First-principles data

Task: estimate the DFT-LDA result for TiWS3Se in P3m1.
Answer: DOS near E_F (about ±0.2 eV) 0.264 states/eV per atom

Task: estimate the GGA-PBEsol result for Co2GeSi in P2_1 (-1% uniaxial strain along [100]).
Answer: volume 11.2 A^3/atom

Q: What does GGA-PBE give for 2H-LiNbS2 (at 8 GPa)?
A: The volume is 14.6 A^3/atom.
Measurements on LiNbS2 (P63/mmc) at ambient pressure find a volume of 15.49 Å³/atom (diffraction).

Q: What does GGA-PBE give for Ag4HfS4 in I-42m?
A: The volume is 23.6 A^3/atom.

Q: What does r²SCAN give for griceite (LiF) (at 5 GPa)?
A: The a-axis lattice constant is 3.907 angstrom, the crystallographic density D_x is 2.889 g/cm^3, the ⟨d_NN⟩ is 1.953 angstrom, the minimum distance from F to its nearest neighbors is 1.953 angstrom, the first-shell F bond distance (max.) is 1.953 angstrom and the volumetric strain is -5.324 %.
In the lab, LiF (Fm-3m) at ambient pressure shows a = 4.02 Å and a density of 2.63 g/cm³ (given as specific gravity).

Q: What does GGA-PBE give for CoCuSi2 in Pmc21 (remark: doubtful: it includes the strain energy of another functional's geometry)?
A: The formation enthalpy is -0.23 eV atom⁻¹.

Task: estimate the revTPSS result for CSi9 in I-4m2.
Answer: calculated band gap E_g 0.00 eV

Q: What does GGA-PBE give for ScBi2TiO6 in R3 (-4.5% biaxial strain in the (0001) plane)?
A: The DOS near E_F (about ±0.2 eV) is 0.556 states/eV per atom, the strain-induced change in total energy is 30.20 meV per atom and the average in-plane stress (tensile positive) is -6.800 GPa.

Task: estimate the GGA-PBE result for Co2Si in Fm-3m (spins alternating (110) planes).
Answer: total magnetic moment per atom 0.00 μ_B/atom

Task: estimate the PET-OMAD-S+D3(BJ) (machine-learned potential) result for MgZnO2 in P3m1 (+2.4% uniaxial strain along [0001]).
Answer: volume 11.7 A^3/atom

Q: What does GGA-PBEsol give for TaW4Mo3 in Cmmm (+2% uniaxial strain along [010])?
A: The DOS near E_F (about ±0.2 eV) is 0.466 states/eV per atom, the strain-induced change in total energy is 6.656 meV per atom and the uniaxial stress (tension positive) is 6.867 GPa.

Task: estimate the GGA-PBE result for InAg3O2 in Pmma (remark: doubtful: the average over energy may be far from the value at the Fermi level itself, and can even change the other way).
Answer: DOS near E_F (about ±0.4 eV) 0.169 states/eV per atom

Q: What does GGA-PBE give for WP2 in C2/m (-1.2% uniaxial strain along [001])?
A: The volume is 14.8 A^3/atom.
In the lab, unstrained WP2 (C2/m) shows a volume of 14.60 Å³/atom (diffraction).

Task: estimate the GGA-PBE result for Cd4S3Se in P3m1.
Answer: formation enthalpy -0.65 eV atom⁻¹

Q: What does DFT-LDA give for SiGe in Pmc2_1?
A: The formation enthalpy is 0.01 eV atom⁻¹.

Task: estimate the GGA-PBEsol result for Hf2Nb3N5 in R-3m (at 20 GPa).
Answer: volume 10.3 A^3/atom

Task: estimate the GGA-PBE result for Ge4C in I-4m2.
Answer: volume 18.6 A^3/atom

Task: estimate the PET-MAD-S 1.6 (machine-learned potential) result for WMoN2 in P6_3/mmc (+1.6% biaxial strain in the (0001) plane).
Answer: volume 10.2 A^3/atom

Q: What does MACE-MPA-0 (machine-learned potential) give for Mg2CdSnO4 in Pmm2 (remark: doubtful: it includes the strain energy of another functional's geometry)?
A: The formation enthalpy is -1.74 eV atom⁻¹.

Q: What does revPBE+D3(BJ) give for SrCu2O2 in I4_1/amd (-0.8% biaxial strain in the (001) plane)?
A: The calculated band gap E_g is 1.81 eV.
When SrCu2O2 (I41/amd) is measured, the band gap is 3.2 eV (p-type).

Task: estimate the GGA-PBEsol result for Ta3NbC4 in C2/m (+0.8% uniaxial strain along [010]).
Answer: volume 11.0 A^3/atom

Q: What does GGA-PBEsol give for CaBi2O4 in Fd-3m (remark: doubtful: it includes the strain energy of another functional's geometry)?
A: The E − E(R3m) is 33.28 meV per atom.

Task: estimate the vdW-DF-cx result for NbMo3Se2Te6 in Imm2 (remark: doubtful: it includes the strain energy of another functional's geometry).
Answer: formation enthalpy -0.34 eV atom⁻¹

Task: estimate the GGA-PBE result for KRbAl2Ge2O8 in P3.
Answer: a-axis lattice constant 5.374 angstrom, unit-cell parameter c 9.206 angstrom, crystallographic density D_x 3.258 g/cm^3, ⟨d_NN⟩ 1.952 angstrom, minimum distance from Al to its nearest neighbors 1.756 angstrom and first-shell Al bond distance (max.) 1.777 angstrom